Mo₂S₃Se (C2/m), nanosheet, 3-layer slab; HSE06@PBE (remark: doubtful); electron affinity: 3.7 eV
Zr₂Pt₃S₂Se₈ (P-3m1), P(S), substituted fraction x = 1/6; MACE-MPA-0 (machine-learned potential) (remark: doubtful: it includes the strain energy of another functional's geometry); substitution energy: 1.8 eV
CdZnSSe(11-20) surface (P3m1), 8.2 Å thick layer; PBE0@PBE; ionization energy: 7.1 eV
monoclinic ZrO₂; GGA-PBEsol; volume: 12 Å³/atom; vs measured: volume 11.88 Å³/atom (diffraction)
ScNbGa₂Sb₂(010) surface (Amm2), 5.9 Å thick layer; GGA-PBE; work function: 4.2 eV
YSc₂InN₄(100) surface (I-4m2), 9.3 Å thick layer; DFT-LDA; electron affinity: 2.8 eV
cubic GaP(110) surface, 9.6 Å thick layer; GGA-PBE; electron affinity: 4.3 eV; vs measured: electron affinity 3.45 eV (single crystal, (110) face, cleaved surface, approximate preliminary value, photoemission)
rhombohedral Al₄C₃(10-11) surface (R-3m), 8.7 Å thick layer; GGA-PBE; theoretical band gap: 1.4 eV; vs measured: bulk Al4C3 (R-3m): band gap 3.0 eV (approximate value)